{"compound": "Au2SbS2", "space_group": "C2/m", "method": "HSE06", "calculated energy gap [eV]": 1.24}
{"compound": "Mn2V3O8(100) slab", "space_group": "C2/m", "method": "r2SCAN+U", "ΔE_ads(H2O) at a metal/metalloid cation site [eV]": -0.97, "ΔE_ads(NH3) at a metal/metalloid cation site [eV]": -1.14, "E_ads(H2O) − E_ads(NH3) on a metal or metalloid ion [eV]": 0.17}
{"compound": "HgB4O7", "space_group": "Pmn21", "method": "a calculation of effective masses (r2SCAN on HSE06's structure, without spin-orbit coupling)", "splitting between the top two valence bands at the VBM [eV]": 0.00}
{"compound": "white P", "space_group": "P-1", "method": "DD-r2SCANH", "minimum direct energy gap less the fundamental gap with the dielectric-dependent hybrid DD-r²SCANH [eV]": 0.03}
{"compound": "Ag3PTe4", "space_group": "Pmn21", "method": "HSE06", "enthalpy of formation [eV/atom]": -0.07}
{"compound": "Cd4BeS5", "space_group": "I-4", "method": "a search for surface states (r2SCAN)", "remark": "may differ on a face or cut of like energy", "calculated extension of empty surface states into the gap from the conduction band edge [eV]": 0.00, "calculated energy by which filled surface states extend into the bandgap [eV]": 0.02, "calculated part of the energy gap Eg taken up by surface states [eV]": 0.02}
{"compound": "YGa(010) slab", "space_group": "Cmcm", "method": "r2SCAN", "work function φ [eV]": 2.91}
{"compound": "ScGaO3", "space_group": "Pm-3m", "method": "r2SCAN", "density ρ [g cm⁻³]": 5.17, "formation energy with respect to competing phases [meV/atom]": 675, "cohesive energy Ec [eV/atom]": 5.38}
{"compound": "KAsO3", "space_group": "P212121", "method": "DD-r2SCANH with spin-orbit coupling", "calculated energy gap [eV]": 8.05}
{"compound": "NaCuTe", "space_group": "P63/mmc", "method": "r2SCAN", "average volume per atom [A^3/atom]": 23.9, "expt.": "NaCuTe (P4/nmm): volume 22.73 Å³/atom (diffraction)"}
{"compound": "Ag2CdGeTeSe3", "space_group": "P1", "method": "HSE06", "calculated smallest direct gap [eV]": 1.19, "calculated E_gap with SO coupling [eV]": 1.06}
{"compound": "Zr4AlGe7(001) slab", "space_group": "I-4m2", "method": "the study of adsorption in HSE06+D4 (starting from r2SCAN's structures)", "adsorption energy ΔE_H calculated with HSE06+D4 [eV]": 0.25, "OH adsorption energy (HSE06+D4) [eV]": -0.39, "E_ads(H) − E_ads(OH) (HSE06+D4) [eV]": 0.63}